{"compound": "Zr₂TiVTe₈", "space_group": "C2/m, no. 12", "method": "v2-sregTM", "density of states within about 0.4 eV of the Fermi energy [states/eV per atom]": 0.450, "spin polarisation near the Fermi level [%]": 35.17, "maximum site-projected spin moment [μ_B]": 1.533}
{"compound": "La₂Rh₃AuGa₄", "space_group": "P-4m2, no. 115", "system": "point defect V(Rh)× (4-fold site), supercell size: 30 atoms", "method": "DFT (PBEsol)", "density of states within about 0.4 eV of the Fermi energy [states/eV per atom]": 0.692}
{"compound": "SrIn₅", "space_group": "F-43m, no. 216", "system": "point defect V(Sr)×, supercell size: 24 atoms", "method": "DFT-LDA", "remark": "doubtful", "density of states within about 0.4 eV of the Fermi energy [states/eV per atom]": 0.498}
{"compound": "RhSnTe", "space_group": "P2₁/c, no. 14", "system": "(100) slab, 11.8 Å thick", "method": "r2SCAN meta-GGA", "electron affinity [eV]": 4.86}
{"compound": "ZrTi₃CrC₅", "space_group": "R3m, no. 160", "system": "point defect Zr(Cr)×, supercell size: 40 atoms", "method": "SOGGA", "density of states within about 0.4 eV of the Fermi energy [states/eV per atom]": 0.311, "spin polarisation near the Fermi level [%]": 23.36, "net spin magnetic moment per cell [μ_B]": 3.054, "maximum site-projected spin moment [μ_B]": 1.200}
{"compound": "SrCuSn2", "space_group": "Cmcm", "system": "(001) surface, 9.0 Å film", "method": "DFT (PBEsol)", "mean NN distance [Å]": 2.797, "extent of the slab's atomic coordinates along the surface normal [Å]": 7.357, "shortest nearest-neighbor distance [Å]": 2.565}
{"compound": "HfTaFe₄", "space_group": "P-3m1, no. 164", "system": "point defect V(Fe)× (site 3 of 3), supercell size: 36 atoms", "method": "r2SCAN meta-GGA", "density of states within about 0.4 eV of the Fermi energy [states/eV per atom]": 0.713, "spin polarisation near the Fermi level [%]": 11.71, "net spin magnetic moment per cell [μ_B]": 44.59, "maximum site-projected spin moment [μ_B]": 2.652}
{"compound": "A15 V3Sn", "space_group": "Pm-3n", "method": "HSE06 hybrid DFT", "average volume per atom [Å³ per atom]": 14.8, "experiment": "volume 15.23 Å³/atom (diffraction)"}